We ran HSE on cubic K2SrAs6 (Pa-3, no. 205) and found that its theoretical VBM–CBM gap is 0.3 eV. We ran r²SCAN on the (10-11) rhombohedral Co4Ge3Sb6Te3 surface (R-3, no. 148) (without spin polarization) (remark: may be polar) and found that its surface energy σ is 0.8 J/m^2. We ran r²SCAN on tetragonal Sc5SiSe4 (I4/m, no. 87) and found that its bulk modulus K is 83 GPa. When orthorhombic Bi2O3 (Pbca, no. 61) is calculated with a fit to the RPA's screening (on r2SCAN's bands), the inverse screening length is 1.27 Å⁻¹. When orthorhombic Be2BPN4 (Pmn21, no. 31) (temperature: 300) is calculated with Boltzmann equation in the hybrid HSE06, the orientation-averaged phonon thermal conductivity at room temperature calculated with the HSE06 hybrid functional is 256.8 W/m·K, the lattice thermal conductivity along the least conductive direction at room temperature (BTE, HSE06) is 201.27 W/m·K, the ratio of maximum to minimum directional lattice thermal conductivity at room temperature from the Boltzmann transport equation with HSE06 is 1.43, the HSE06-BTE average phonon linewidth normalized by frequency at room temperature is 0.10 % and the κC/(κP + κC) at room temperature (phonon BTE, HSE06) is 0.09 %. When cubic CaPb3Se3S (Pm-3m, no. 221) is calculated with r2SCAN+rVV10, the cell volume per atom is 28 Å³ per atom. We ran r2SCAN+U on monoclinic CaCuPt2O6 (C2/m, no. 12) (remark: without scattering by spins) and found that its κL along a at room temperature (BTE, r2SCAN+U) is 16.99 W/m·K, its b-axis κL at room temperature from the phonon BTE with r2SCAN+U is 16.16 W/m·K, its lattice thermal conductivity along the c axis at room temperature (BTE, r2SCAN+U) is 6.54 W/m·K, its r2SCAN+U Boltzmann-transport lattice thermal conductivity κl along the highest-κ direction at room temperature is 17.00 W/m·K and its r2SCAN+U BTE mean phonon thermal conductivity at room temperature neglecting phonon-isotope scattering is 12.91 W/m·K. When cubic LiInSeS (F-43m, no. 216) is calculated with DD-r2SCANH with spin-orbit coupling, the theoretical VBM–CBM gap is 2.2 eV. We ran phonons alone in r2SCAN, at 300 K on Pd3Au2Cd (P4/nmm) and found that its electronic mean free path ℓ at room temperature calculated with r²SCAN is 39.3 nm. We ran r2SCAN+U on monoclinic BiMnO3 (Cc, no. 9) and found that its net magnetic moment μ is 0.8 μB/atom. Measurements on BiMnO3 (monoclinic perovskite, C2/c) find a saturation moment per atom of 0.78 μB (ceramic, 5 K, magnetization). When the (100) orthorhombic Tm5Pb2Ge2 surface (Cmce, no. 64) is calculated with r²SCAN, the surface energy σ is 1.0 J/m^2. We ran G0W0@r2SCAN (with r2SCAN's spin-orbit coupling added) on BiAsO3 (P21/m) and found that its theoretical direct QP gap (G₀W₀+SOC) is 3.24 eV and its lowest direct bandgap relative to the fundamental bandgap (one-shot GW with spin-orbit interaction) is 0.00 eV.